DFT results

QSGW with the vertex run on Ge1 Se1 Sn1 Te1 (R3m, #160) finished: bandgap Eg (QSGW + vertex) = 0.68 eV, lowest direct QP bandgap (QSGW incl. vertex correction) = 0.68 eV
QSGW with the vertex run on Hg4MoO5 (P2/c) finished: bandgap Eg (QSGW + vertex) = 2.47 eV, lowest direct QP bandgap (QSGW incl. vertex correction) = 2.83 eV
QSGW with the vertex run on PbSb2O6-type CaSb2O6 (P-31m, #162) finished: bandgap Eg (QSGW + vertex) = 6.32 eV, lowest direct QP bandgap (QSGW incl. vertex correction) = 6.63 eV [lab value: band gap 5.0 eV (powder, optical)]
QSGW with the vertex run on Al1 O4 Sb1 (I41md, #109) finished: bandgap Eg (QSGW + vertex) = 5.10 eV, lowest direct QP bandgap (QSGW incl. vertex correction) = 5.10 eV